{"compound": "scandium aluminum nitride (ScAlN₂)", "space_group": "P3m1, #156", "system": "(0001) biaxial strain, ε = +2.4%", "method": "r2SCAN meta-GGA", "calculated E_gap [eV]": 3.44}
{"compound": "rhombohedral BTO", "space_group": "R3m, #160", "system": "-1.5% strain applied along the [0001] axis", "experimental value": "unstrained BaTiO3 (tetragonal, P4mm): band gap 3.3 eV", "method": "GW (G0W0 from PBE)", "calculated E_gap [eV]": 3.66}
{"compound": "RbO3Br", "space_group": "R3m", "system": "+0.5% biaxial strain in the (0001) plane", "method": "DFT (PBEsol)", "mean atomic volume [Å^3/atom]": 17.7}
{"compound": "scandium aluminum nitride (ScAl₂N₃)", "space_group": "P3m1, #156", "method": "DFT (PBEsol)", "mean atomic volume [Å^3/atom]": 11.7}
{"compound": "fcc platinum", "experimental value": "a = 3.92 Å (fcc), density 21.4 g/cm³ (at STP)", "method": "DFT (PBEsol)", "unit cell dimension a [Å]": 3.912, "density [g/cm3]": 21.64, "average nearest-neighbor distance [Å]": 2.767, "avg. distance from Pt to its 12 NNs [Å]": 2.767}
{"compound": "ScAuC", "space_group": "P63mc", "method": "revPBE", "directionally averaged hole effective mass (harmonic mean) [m₀]": 1.445}
{"compound": "Al₂PSb", "space_group": "P3m1, #156", "method": "PBE+D3(BJ)", "mean atomic volume [Å^3/atom]": 24.3}
{"compound": "Ta2AlB6", "space_group": "R-3m", "method": "DFT (PBEsol)", "ΔHf [eV/atom]": -0.50}